hexagonal diamond Si [P63/mmc, No. 194], (0001) in-plane biaxial strain of +1%
functional: GW (G0W0 from PBE)
calculated smallest direct gap: 1.455 eV
experiment: unstrained Si (phase not stated): smallest direct gap = 3.4 eV (4 K)

rutile SnO2 [P42/mnm, No. 136], P = 8 GPa
functional: DFT-PBE
calculated smallest direct gap: 1.387 eV
experiment: SnO2 (P42/mnm): band gap = 3.5 eV (n-type electrode)

GaAl2P2As [Cm]
functional: HSE06@PBE
calculated smallest direct gap: 2.376 eV

FeAs2 [Pnnm, No. 58]
functional: GLLB-SC
calculated smallest direct gap: 0.952 eV

PtNa2H4 [I4/mmm, No. 139], (001) biaxial strain, ε_∥ = +2%, ε_⊥ = 0
functional: DFT-HSE06
calculated smallest direct gap: 3.275 eV

YCsTe2 [R-3m, No. 166]
functional: DFT (LDA)
calculated smallest direct gap: 1.710 eV

CuBa2O2Cl [R-3m, No. 166], +1% strain applied along the [0001] axis
functional: DFT-PBEsol
calculated smallest direct gap: 2.321 eV

half-Heusler SnNiHf [F-43m, No. 216], (001) in-plane biaxial strain of +2.4%
functional: GW (G0W0 from PBE)
calculated smallest direct gap: 1.746 eV

w-BN
functional: DFT (LDA)
calculated smallest direct gap: 8.172 eV
experiment: BN (hexagonal (layered), P63/mmc): smallest direct gap = 6.42 eV (film, 300 K, photocurrent excitation spectroscopy)

cubic CaKF3
functional: RPBE
calculated smallest direct gap: 6.406 eV
experiment: CaKF3 (Pnma): band gap = 10.86 eV

β-cristobalite SiO2 [I-42d]
functional: PBE0
calculated smallest direct gap: 8.375 eV
experiment: SiO2 (P42/mnm): optical gap = 8.75 eV (single crystal, 290 K, optical absorption threshold)

AlN, (10-10) in-plane biaxial strain of -0.5%
functional: GLLB-SC
calculated smallest direct gap: 6.480 eV
experiment: unstrained AlN (wurtzite, P63mc): band gap = 5.9 eV (300 K)

TiSiC2 [P3m1], +1% uniaxial strain along [0001]
functional: DFT-HSE06
calculated smallest direct gap: 1.731 eV

anatase (TiO2)
functional: DFT (LDA)
calculated smallest direct gap: 2.390 eV
experiment: smallest direct gap = 3.5 eV (anatase)

PbMgSe2 [R-3m]
functional: PW91
calculated smallest direct gap: 0.925 eV

PdK2C2 [P-3m1, No. 164], uniaxially strained by +1.5% along [0001], zero transverse strain
functional: HSE06@PBE
calculated smallest direct gap: 2.444 eV
experiment: unstrained PdK2C2 (P-3m1): smallest direct gap = 2.55 eV (powder, diffuse reflectance)